{"formula": "Sc₂PS", "sg": "P4/mmm, no. 123", "xc": "r²SCAN", "volume [Å³/atom]": 18}
{"formula": "Rh₂In₃", "sg": "P3̄m1, no. 164", "case": "NM calculation", "xc": "r²SCAN", "volume [Å³/atom]": 19}
{"formula": "Mg₂ZrH₆", "sg": "P3̄m1, no. 164", "case": "NM calculation", "xc": "r²SCAN", "volume [Å³/atom]": 9}
{"formula": "CaTiTaVCo₂RuSb₄", "sg": "R3m, no. 160", "xc": "GGA-PBEsol", "volume [Å³/atom]": 19}
{"formula": "YNiO₃", "sg": "Pbcm, no. 57", "xc": "r²SCAN", "volume [Å³/atom]": 12}
{"formula": "Tl₂V₃O₇", "sg": "Cm, no. 8", "xc": "r²SCAN+U", "volume [Å³/atom]": 19}
{"formula": "chalcopyrite ZnSiAs₂", "xc": "HSE", "volume [Å³/atom]": 22}
{"formula": "SnS", "sg": "Pnma, no. 62", "xc": "HSE06+D3", "volume [Å³/atom]": 23, "expt.": "volume = 24.31 Å³/atom (diffraction)"}
{"formula": "Ba3LaZr2Ti2N8", "sg": "Pm", "xc": "r²SCAN+rVV10", "volume [Å³/atom]": 16}
{"formula": "Cu₃GeTa₂NbO₁₁", "sg": "C2/c, no. 15", "xc": "r²SCAN+U", "volume [Å³/atom]": 11}
{"formula": "Cs₂KSc(BO₃)₂", "sg": "P2₁, no. 4", "xc": "r²SCAN", "volume [Å³/atom]": 18}
{"formula": "Sn4Ge3Si", "sg": "P-43m", "xc": "r²SCAN", "volume [Å³/atom]": 28}
{"formula": "Ca₃ErO₄", "sg": "Pm3̄m, no. 221", "xc": "r²SCAN", "volume [Å³/atom]": 13}
{"formula": "Cu₃GaTiSe₄", "sg": "P4̄3m, no. 215", "xc": "HSE", "volume [Å³/atom]": 24}
{"formula": "MgZn₇O₈", "sg": "P3m1, no. 156", "xc": "HSE", "volume [Å³/atom]": 12}
{"formula": "SrAg₄Bi₂", "sg": "R3̄m, no. 166", "xc": "optB86b-vdW", "volume [Å³/atom]": 24}